Calculated properties

Calculations on Li₂ZnGeO₄ in Cmc2₁ with r²SCAN yield an atomic volume of 11 Å³/atom.
Experiment gives ThSb (Fm-3m) a volume of 31.52 Å³/atom (diffraction). Calculations on ThSb in Fm-3m with r²SCAN+rVV10 yield an atomic volume of 32 Å³/atom.
Calculations on Li₃BaCd₂P₃ in R3m with r²SCAN yield an atomic volume of 21 Å³/atom.
With r²SCAN, we obtain for Li₆TlSi in P4/mmm an atomic volume of 16 Å³/atom.
With r²SCAN+rVV10, we obtain for NaTlCl3 in R3 an atomic volume of 27 Å³/atom.
Calculations on Cs4BaI6 in Immm with r²SCAN+rVV10 yield an atomic volume of 48 Å³/atom.
Calculations on HfTaRu₂ in Fm-3m with r²SCAN yield an atomic volume of 16 Å³/atom.
Calculations on Mg₄P₂Te in R-3m with HSE yield an atomic volume of 21 Å³/atom.